First-principles data

At the HSEsol level, Mg substituting for Sc in Sc2Mn3Fe [P63/mmc] (1 in 12) shows a near-Fermi-level density of states (DOS, window half-width ≈ 0.4 eV) of 0.639 states/eV per atom, a spin polarisation near the Fermi level of -57.81 %, a net spin magnetization integrated over the cell of 36.47 μB and a maximum local spin moment of 2.663 μB.
According to PET-OMat-S (machine-learned potential), NaAlSe2 (110) [I-42d, tetragonal] (t_film = 7.0 Å) has an E_surf of 0.39 J/m².
According to MS1, a (010)-oriented surface of BiNbO4 (bismuth orthoniobate) [C2/c, monoclinic] (t_film = 11.2 Å) has a VBM depth below vacuum of 7.48 eV.
At the PET-MAD-S 1.6 (machine-learned potential) level, Zr5Ti3Se8 [Cm] shows an E_f of -1.37 eV per atom.
At the r2SCAN+SOC level, a neutral Ga vacancy (site 2 of 3) in In2Ga3AlSb6 [Pm] (24-atom cell, from the pure elements) (remark: doubtful: it includes the strain energy of another functional's geometry) shows a ΔEf of 2.39 eV.
According to r2SCAN+SOC, a Ge_Al center in L12 Pt3Al (1 of 8 replaced) (remark: doubtful: it includes the strain energy of another functional's geometry) has a ΔE_sub of 1.83 eV.
According to TASK, Zr substituting for Sr in cubic SrTiO3 [Pm-3m] (12.5% Zr) (remark: doubtful: the moment doesn't fit the electron count, so bands are partly filled on this k-mesh) has a calculated largest gap near EF of 2.966 eV and a calculated HOMO-LUMO energy gap ΔEHL of 0.000 eV. Experiment gives undoped SrTiO3 (cubic perovskite, Pm-3m) a band gap of 3.2 eV.
According to PET-OMat-S (machine-learned potential), Cd substituting for Sn in Rh3Sn [I4/mmm] (1 in 8) has a ΔE_sub of 1.12 eV.
At the LDA level, ZrRuCoGa (110) [F-43m, cubic] (t_film = 8.6 Å) (remark: doubtful: it includes the strain energy of another functional's geometry) shows an E_surf of 2.30 J/m².
At the vdW-DF-C09 level, a Se_B center in α-molybdenum diboride (12.5% Se-doped) shows a near-Fermi-level density of states (DOS, window half-width ≈ 0.4 eV) of 0.349 states/eV per atom.
At the RS-DDH level, a Sb_V center in LuVO4 (lutetium vanadate) [C2/c, monoclinic] (1 of 4 replaced) shows a calculated largest gap near EF of 4.944 eV and a calculated HOMO-LUMO energy gap ΔEHL of 4.944 eV. Experimentally, undoped LuVO4 (I41/amd) has a band gap of 3.87 eV (luminescence excitation spectra).
At the HSE06 level, a neutral v_W center in K2WO3S [C2/m, monoclinic] (28 atoms per supercell) shows an average displacement of first-nearest-neighbor atoms away from the defect site of -0.275 Å and a displacement d_max of the most displaced host atom of 2.124 Å.
At the HSE06 level, a (001) film of WAl (about 12 Å thick ({100} on the underlying cubic axes), with Si for the outermost Al) shows a near-Fermi-level density of states (DOS, window half-width ≈ 0.2 eV) of 0.287 states/eV per atom.
According to HSE06, Zr substituting for V in VNbCSn [P-3m1] (1 in 8) has a ΔE_sub of -0.58 eV.
At the PET-OMAD-S (machine-learned potential) level, Pd5AuAl6 [P2/m, monoclinic] shows an atomic volume of 14.4 Å3/atom.
At the r2SCAN+D3(BJ) level, BaSc2HfO6 [Pmc21] shows a calculated largest gap near EF of 4.075 eV and a calculated HOMO-LUMO energy gap ΔEHL of 4.075 eV.
According to PET-MAD-S 1.6 (machine-learned potential), a neutral v_Mg center (10-fold site) in Mg4Au2In [R-3m, rhombohedral] (28-atom cell, chemical potentials of the pure elements) has a ΔEf of 0.99 eV.
According to r²SCAN, YScAs (101) [P4/nmm, tetragonal] (t_film = 3.6 Å) has an E_surf of 1.17 J/m².
According to HSE06, VMo3N4 [P-6m2, hexagonal] has a near-Fermi-level density of states (DOS, window half-width ≈ 0.4 eV) of 0.280 states/eV per atom.
At the PBEsol level, a neutral v_Br center in RbGeSbBr6 [P312, trigonal] (27 atoms per supercell) shows a net spin magnetization integrated over the cell of 1 μB and a maximum local spin moment of 0.317 μB.
According to r²SCAN, a neutral Ca_Ba center in BaCa2Au2 [Cmc21, orthorhombic] (30-atom cell, chemical potentials of the pure elements) has a ΔEf of 0.16 eV.
At the HSE06 level, the (010) surface of W2NiB2 [Immm] (6.8 Å film) (remark: doubtful: it includes the strain energy of another functional's geometry) shows an E_surf of 3.44 J/m².
At the HSE12s+SOC level, Li2MgIn (110) [Fm-3m, cubic] (t_film = 7.0 Å) shows a near-Fermi-level density of states (DOS, window half-width ≈ 0.2 eV) of 0.412 states/eV per atom.
At the BEEF-vdW level, Rb2PdSe2 [Immm, orthorhombic] shows a bulk modulus K of 25 GPa.
According to PBEsol, a (100) film of Ti2C (about 10 Å thick, with Zr for the outermost Ti) has a near-Fermi-level density of states (DOS, window half-width ≈ 0.2 eV) of 0.864 states/eV per atom, a spin polarisation near the Fermi level of 11.97 % and a maximum local spin moment of 0.092 μB.
According to v2-sregTM, a sheet of PtSe2 [R-3m] (5 layers) has a CBM depth below vacuum of 4.75 eV.
At the evGW@r2SCAN level, BrCl (bromine(I) chloride) [Cmcm, orthorhombic] shows a calculated largest gap near EF of 4.631 eV and a calculated HOMO-LUMO energy gap ΔEHL of 4.631 eV.
According to r²SCAN, an As_S center in Cd3SSe2 [Cc, monoclinic] (1 of 6 replaced) has an a-axis length of 7.462 Å, a unit-cell parameter b of 12.72 Å, a unit-cell parameter c of 7.469 Å, a ⟨d⟩ from the doped site to its 4 NNs of 2.622 Å and a relative change in volume per atom of 0.671 %.
At the optB88-vdW level, an Ir_Ru center in Nb6MoRu [I4/mmm, tetragonal] (1 of 4 replaced) shows a near-Fermi-level density of states (DOS, window half-width ≈ 0.4 eV) of 0.734 states/eV per atom.
According to PBEsol, CoPt2 (10-10) [P-62m, hexagonal] (t_film = 6.3 Å) has an average nearest-neighbor distance of 2.557 Å, a height difference between the highest and lowest nuclei in the film of 4.511 Å and a smallest interatomic separation of 2.484 Å.
According to PBEsol, a neutral v_Fe center in FePdNi [I4mm, tetragonal] (27 atoms per supercell) has a near-Fermi-level density of states (DOS, window half-width ≈ 0.4 eV) of 0.941 states/eV per atom, a spin polarisation near the Fermi level of -49.96 %, a net spin magnetization integrated over the cell of 31.29 μB and a maximum local spin moment of 2.945 μB.
At the r²SCAN level, a neutral Sb vacancy (site 3 of 3) in InAl3PSb3 [Pmm2] (32-atom cell) shows a net spin magnetization integrated over the cell of 1.002 μB and a maximum local spin moment of 0.078 μB.